orthorhombic CdSbAs (I2$_1$2$_1$2$_1$), temperature: 300; r2SCAN+rVV10; κ$_L$ along c at 300 K (r2SCAN-BTE) 3.44 W/mK
monoclinic V$_5$S$_8$ (C2/m); DFT-r2SCAN; maximum magnetic moment on an individual atom 1.77 μ_B; saturation magnetization 0.00 T; energy advantage of parallel spin alignment over the best alternative arrangement -3 meV per magnetic atom; vs experimental value: ordered moment = 1.5 μB (for V, neutron diffraction)
rhombohedral BeW$_6$O$_{12}$ (R3); DFT-r2SCAN; B$_0$ 153 GPa
rhombohedral ordered CdTe$_{0.8}$S$_{0.2}$(10-11) surface (R3m); DFT-r2SCAN; γ$_{surf}$ 0.27 J/m2
HfNi2Zn (Fm-3m); Meep, on r2SCAN; wire grid polarizer contrast ratio at 365 nm 31.0 dB; WGP transmission T (λ = 365 nm) 65 %
trigonal CoNi$_2$Be$_3$(10-13) surface (P-3m1), spin-paired calculation; DFT-r2SCAN; γ$_{surf}$ 3.18 J/m2
LiAuZn2 (Fm-3m); r2SCAN, from the Fermi surface; direction-averaged plasma frequency 8.98 eV
hexagonal RePt$_2$ (P6$_3$/mmc); DFT-r2SCAN; B$_0$ 301 GPa
orthorhombic CsInO$_2$ (Pbca); DFT-r2SCAN; B$_0$ 48 GPa
orthorhombic Ra$_6$Pt$_2$TlBi (Pmn2$_1$); r2SCAN+rVV10; calculated density 8.44 g/cm³; energy relative to competing phases 30 meV/atom; atomisation energy per atom 3.38 eV atom⁻¹; N(E$_F$) 0.36 per eV per atom
NaAuO2 (C2/m); DFT-HSE06; theoretical minimum direct band gap 3.40 eV
orthorhombic Ba$_2$SrPbTe$_4$ (Pmma), temperature: 600, bands: hse06, doping: 21; Boltzmann transport at a constant relaxation time (r2SCAN's bands fitted to HSE06's, with spin-orbit coupling); S (p-type, 10²¹ cm⁻³, 600 K, constant τ) 133 μV K⁻¹; m*$_{cond}$ (p = 10²¹ cm⁻³, T = 600 K) 1.05 m_0; Fermi surface complexity factor at a hole concentration of 10²¹ cm⁻³ and 600 K 3.8; maximum p-type power factor at 600 K (τ = 10 fs) 50.5 μW/(cm K²); peak thermoelectric power factor (PF) for holes along the most favourable axis at 600 K with a constant relaxation time of 10 fs 105.2 μW/(cm K²); ratio of the maximum p-type power factor along the best axis to the worst-axis power factor at the same carrier concentration and 600 K 6.0
Rb3Zn4As4Br (P4/mmm), (110) surface; DFT-r2SCAN; γ$_{surf}$ 0.39 J/m2
TlLaSe2 (R-3m); DFT-HSE06; theoretical band gap E$_g$ 2.09 eV
triclinic NiGeSi$_2$O$_7$ (P1), temperature: 300; Boltzmann equation in r2SCAN+U; mean fractional linewidth ⟨Γ/ω⟩ at T = 300 K from the r2SCAN+U phonon Boltzmann equation 1.30 %; relative contribution of phonon coherences to the lattice thermal conductivity at 300 K (BTE, r2SCAN+U) 3.00 %
orthorhombic Bi$_5$Ga$_4$O$_{11}$ (Pmc2$_1$), wavelength: 555, thickness: 200; DFT-r2SCAN; lowest plasma energy ħω_p over all polarisations 0.04 eV; second-highest principal plasma energy divided by the highest 0.99; width of the transparency window above the lowest plasmon 0.02 eV; optical reflectivity at a wavelength of 555 nm 21 %; localised surface plasmon Q factor (−ε$_1$/ε$_2$) for 555 nm light 0.00; lightness L* 54
rhombohedral Cu$_4$Cd$_2$Zn (R-3); DFT-r2SCAN; theoretical band gap E$_g$ 0.00 eV
Rb6In23Sb17 (P3); r2SCAN+rVV10; magnetic moment 0.00 μ_B/atom
orthorhombic Cs$_2$GeCl$_4$ (Cmcm); r2SCAN+rVV10; highest Γ-point phonon frequency without LO–TO splitting 215 cm⁻¹; position of the strongest Raman peak between 120 and 400 cm⁻¹ 169 cm⁻¹; dS/dΩ of the strongest Raman line within 120–400 cm⁻¹ 4819.2 10⁻⁹ per cm and steradian; peak area of the strongest Raman mode in the 120–400 cm⁻¹ region normalized to the area of the entire spectrum 42 %; differential Raman cross-section per unit volume summed over all non-LO lines between 120 and 400 cm⁻¹ 10675.4 10⁻⁹ per cm and steradian
WZ AlAs; r2SCAN+rVV10 with the gap of HSE06, with independent particles; largest principal value of the long-wavelength refractive index n$_∞$ 2.89; Wemple–DiDomenico oscillator energy 5.1 eV
triclinic PbAl$_9$P$_9$Te$_2$S$_{36}$ (P1); r2SCAN+rVV10; volume 25.2 Å^3/atom
monoclinic TlNbO$_2$F$_2$ (Cm); r2SCAN+rVV10; shear modulus μ 22.7 GPa; modulus of elasticity 57.7 GPa
trigonal CsTlBa$_2$V$_2$O$_8$(01-11) surface (P3); DFT-r2SCAN; γ$_{surf}$ 0.33 J/m2
tetragonal LiLaMg$_2$ (P4/nmm); isotropic Eliashberg theory in r2SCAN; superconducting critical temperature T$_c$ (isotropic Migdal–Eliashberg, r2SCAN) 0.0 K
tetragonal ordered Hf$_{0.5}$Ti$_{0.5}$O$_2$ (I4$_1$/a); DFT-r2SCAN; clamped-ion dielectric permittivity ε(∞) 5.32; min ω$_{opt}$(Γ) 130 cm⁻¹; maximum phonon frequency ω$_{max}$ at Γ (with NAC) 839 cm⁻¹; mean infrared-active phonon frequency 175 cm⁻¹
tetragonal YS$_2$(211) surface (P4/nmm); r2SCAN+rVV10 (remark: perhaps lowered by a distortion); γ$_{surf}$ 0.72 J/m2
orthorhombic Hg$_2$GaTe$_3$I (Pmn2$_1$); r2SCAN+rVV10; shear modulus μ 10 GPa; modulus of elasticity 26 GPa
monoclinic Zn$_2$(NH$_2$)Br$_3$ (C2), temperature: 300; Boltzmann equation in PET-MAD, on a structure that the potential relaxed and DFT didn't; average fractional linewidth Γ/ω at T = 300 K from the phonon BTE with an ML potential 15.10 %
rhombohedral ordered Ga$_{0.2}$Al$_{0.8}$N (R3m); DFT-r2SCAN; calculated density 3.88 g/cm³; energy relative to competing phases 8 meV/atom; atomisation energy per atom 5.54 eV atom⁻¹
wurtsalt ZnZrN$_2$ (P3m1), temperature: 300, grain: 20, mass of: N, mass: 4.0; Boltzmann equation in r2SCAN, with N's mass set to 4; orientationally averaged lattice thermal conductivity κ$_{lat}$ with boundary scattering in 20 nm grains and the mass of one element changed (r²SCAN-BTE, T = 300 K) 4.66 W/mK
tetragonal MnV$_2$F$_6$ (P4$_2$/mnm); r2SCAN+U; E$_{form}$ -2.98 eV atom⁻¹
Sr5Cu2O8 (I4/mmm); r2SCAN+U; B$_0$ 106 GPa